PbAlAg₂La (P4/mmm, no. 123), (2,2) superlattice
functional: GGA-PBEsol
formation enthalpy: -0.3 eV/atom

AlTiW₂Ta₄ (P4/mmm, no. 123), (1,1) superlattice
functional: EAM (force field)
remark: doubtful: it relaxed to a cell whose proportions differ from the given one's by over 8%
second-order elastic constant C44: 91.24 GPa
νH: 0.329
speed of sound (longitudinal, polycrystalline): 4.310 km/s
vt (polycrystal): 2.177 km/s
θD from the mean sound velocity: 280.5 K

SnPtBaGe₂ (I4mm, no. 107)
functional: HSE
formation enthalpy: -0.7 eV/atom

CuNiNa₂As₂ (P-6m2, no. 187)
functional: OFR2
mean atomic volume: 19 Å3/atom

NiPt₂Pd₂Fe₃ (P4/nmm, no. 129), (2,2) superlattice
functional: rVV10
formation enthalpy: -0.1 eV/atom

NiCuCo₄Ru₆ (P3m1, no. 156), (1,1) superlattice
functional: GGA-PBEsol
formation enthalpy: 0.1 eV/atom

Ti3Pb (Pm-3n)
functional: HSE
net magnetic moment μ: 0.9 Bohr magnetons per atom

VTaBi₂O₈ (P2/c, no. 13), (2,2) superlattice
functional: optB88-vdW
remark: doubtful: it includes the strain energy of another functional's geometry
formation enthalpy: -2.3 eV/atom

Mo₂Re₂TaTi (Pm, no. 6), (2,2) superlattice
functional: TM
remark: doubtful: it includes the strain energy of another functional's geometry
formation enthalpy: 0.0 eV/atom

Pb₂AgMgLa₄ (P4/nmm, no. 129), (2,2) superlattice
functional: r²SCAN
calculated VBM–CBM gap: 0.0 eV

ScAlO3 (Pm-3m)
functional: DFT-LDA
mean atomic volume: 9 Å3/atom
experimental value: ScAlO3 (Pnma): volume = 9.30 Å³/atom (293 K, diffraction)

CuPdPtCo₂Si (Pmm2, no. 25), (1,1) superlattice
functional: PBEsol+SOC
net magnetic moment μ: 0.4 Bohr magnetons per atom